Simulation summary

InN (at 6 GPa) was studied in DFT-PBEsol, where its cell volume per atom equals 15 A^3/atom. In experiments on InN (P63mc) at ambient pressure, the volume is 15.39 Å³/atom (diffraction). hcp Tc (P63/mmc) was studied in DFT-PBEsol, where its cell volume per atom equals 14 A^3/atom. In experiments on it, the volume is 14.30 Å³/atom (diffraction). wurtzite CdS (No. 186) (+1.5% biaxial strain in the (0001) plane) was studied in DFT-PBEsol, where its cell volume per atom equals 25 A^3/atom. Measurements on unstrained CdS (P63mc) find a volume of 25.12 Å³/atom (diffraction). ZrPd$_{2}$ (No. 139) was studied in DFT-PBEsol, where its cell volume per atom equals 17 A^3/atom. Within DFT-PBE, Zr$_{2}$TiB$_{6}$ (No. 166) is found to have a cell volume per atom of 10 A^3/atom. half-Heusler YNiSb (at 4.5 GPa) was studied in DFT-PBEsol, where its cell volume per atom equals 20 A^3/atom. Measurements on YNiSb (F-43m) at ambient pressure find a volume of 20.96 Å³/atom (diffraction). Within DFT-PBEsol, ZnO (at 4 GPa) is found to have a cell volume per atom of 11 A^3/atom. In experiments on ZnO (P63mc) at ambient pressure, the volume is 11.90 Å³/atom (293 K, diffraction). double perovskite Cs$_{2}$NaYCl$_{6}$ was studied in DFT (LDA), where its cell volume per atom equals 28 A^3/atom. When it is measured, the volume is 30.97 Å³/atom (diffraction). Within EAM (force field), β1-Cu$_{3}$Al (No. 225) is found to have a cell volume per atom of 11 A^3/atom. Within DFT-r2SCAN, Ti2CGe MAX phase (P63/mmc) is found to have a cell volume per atom of 13 A^3/atom. Within PET-OMat-S (machine-learned potential), Na3As-type Li$_{3}$P is found to have a cell volume per atom of 15 A^3/atom. As measured, Li3P (P63/mmc) has a volume of 14.63 Å³/atom (167 K, diffraction). Within DFT-PBE, geikielite (MgTiO$_{3}$) (No. 148) is found to have a cell volume per atom of 11 A^3/atom. In the lab, it shows a volume of 10.25 Å³/atom (diffraction).